Calculated properties

We ran HSE06+D3(BJ) on C46H54Si2 [#2] (remark: doubtful: the cell isn't fully relaxed; without LO-TO splitting) and found that its highest optical phonon frequency at Γ is 3250 1/cm.

When Ru3Sn4 [#166] is calculated with SevenNet-l3i5 (machine-learned potential) (remark: without LO-TO splitting), the highest optical phonon frequency at Γ is 150 1/cm.

When C16H10CdN4O2 [P-1] is calculated with rVV10 (remark: without LO-TO splitting), the highest optical phonon frequency at Γ is 3119 1/cm.

We ran PET-OMat-S (machine-learned potential) on Zr2WCo3AlGe2 [#6] (remark: without LO-TO splitting) and found that its highest optical phonon frequency at Γ is 393 1/cm.

When CaIr2Pb7 [#139] is calculated with PET-OMat-S (machine-learned potential) (remark: without LO-TO splitting), the highest optical phonon frequency at Γ is 143 1/cm.

When Y3PdIn5 [#189] is calculated with r2SCAN (remark: without LO-TO splitting), the highest optical phonon frequency at Γ is 168 1/cm.

When AgCo3Al4 [#123] is calculated with PBEsol (remark: without LO-TO splitting), the highest optical phonon frequency at Γ is 401 1/cm.

We ran SevenNet-0 (machine-learned potential) on Hf2Ru3N5 [#139] (remark: without LO-TO splitting) and found that its highest optical phonon frequency at Γ is 675 1/cm.

When MnFeGe [#59] is calculated with MACE-MPA-0 (machine-learned potential) (remark: without LO-TO splitting), the highest optical phonon frequency at Γ is 272 1/cm.

We ran SOGGA on Mn2CoZn [#216] (remark: not the ground state; without LO-TO splitting) and found that its highest optical phonon frequency at Γ is 279 1/cm.

We ran r2SCAN on silver cobalt oxide [#166] (remark: without LO-TO splitting) and found that its highest optical phonon frequency at Γ is 574 1/cm.

When PtCu6 [#148] is calculated with PET-OMat-S (machine-learned potential) (remark: without LO-TO splitting), the highest optical phonon frequency at Γ is 222 1/cm.

When Ti6InSn [Pm-3] is calculated with SevenNet-l3i5 (machine-learned potential) (remark: without LO-TO splitting), the highest optical phonon frequency at Γ is 219 1/cm.

When Cd6Zn2Se5Te3 [#156] is calculated with Stillinger-Weber (force field) (remark: without LO-TO splitting), the highest optical phonon frequency at Γ is 300 1/cm.

When FePd4Pt4 [#12] is calculated with EAM (force field) (remark: without LO-TO splitting), the highest optical phonon frequency at Γ is 215 1/cm.

When SrRh2SiGe [#129] is calculated with HISS (remark: without LO-TO splitting), the highest optical phonon frequency at Γ is 387 1/cm.

We ran PET-OMat-S (machine-learned potential) on Fe6GaTl [#123] (remark: without LO-TO splitting) and found that its highest optical phonon frequency at Γ is 258 1/cm.

When ZnTaNbSb3 [#24] is calculated with PET-OMat-S (machine-learned potential) (remark: without LO-TO splitting), the highest optical phonon frequency at Γ is 241 1/cm.

When Au2Ga [#194] is calculated with SevenNet-l3i5 (machine-learned potential) (remark: doubtful: it relaxed to a cell whose proportions differ from the given one's by over 8%; without LO-TO splitting), the highest optical phonon frequency at Γ is 169 1/cm.

When ZrVSb [#139] is calculated with PBEsol (remark: without LO-TO splitting), the highest optical phonon frequency at Γ is 292 1/cm.

When Ni5Ag4 [#139] is calculated with EAM (force field) (remark: without LO-TO splitting), the highest optical phonon frequency at Γ is 218 1/cm.

We ran r2SCAN on rhombohedral BaTiO3 [R3m] (remark: without LO-TO splitting) and found that its highest optical phonon frequency at Γ is 541 1/cm. As measured, it has a highest zone-centre phonon of 522 cm⁻¹ (single crystal, Raman scattering).

We ran PBEsol on VRhCoNi [Pmmm] (remark: without LO-TO splitting) and found that its highest optical phonon frequency at Γ is 271 1/cm.

We ran PET-OMat-S (machine-learned potential) on PbCdSnTe3 [#44] (remark: without LO-TO splitting) and found that its highest optical phonon frequency at Γ is 109 1/cm.

When LaPt5As [#123] is calculated with PET-OMat-S (machine-learned potential) (remark: without LO-TO splitting), the highest optical phonon frequency at Γ is 206 1/cm.

We ran rev-vdW-DF2 on BaPbBr [#166] (remark: without LO-TO splitting) and found that its highest optical phonon frequency at Γ is 122 1/cm.

We ran rev-vdW-DF2 on zinc diphosphide [#160] (remark: without LO-TO splitting) and found that its highest optical phonon frequency at Γ is 390 1/cm.

We ran HSE06 on Zr6CSn [#148] (remark: without LO-TO splitting) and found that its highest optical phonon frequency at Γ is 591 1/cm.

When MgPd5In2 [#139] is calculated with PBEsol (remark: without LO-TO splitting), the highest optical phonon frequency at Γ is 282 1/cm.

When Nb3W2Mo4 [#164] is calculated with MACE-MPA-0 (machine-learned potential) (remark: without LO-TO splitting), the highest optical phonon frequency at Γ is 253 1/cm.

When Hf4Sb2AsP [#164] is calculated with PBEsol (remark: without LO-TO splitting), the highest optical phonon frequency at Γ is 379 1/cm.

We ran rVV10 on C6H4F4Br2N2 [P-1] (remark: without LO-TO splitting) and found that its highest optical phonon frequency at Γ is 3110 1/cm.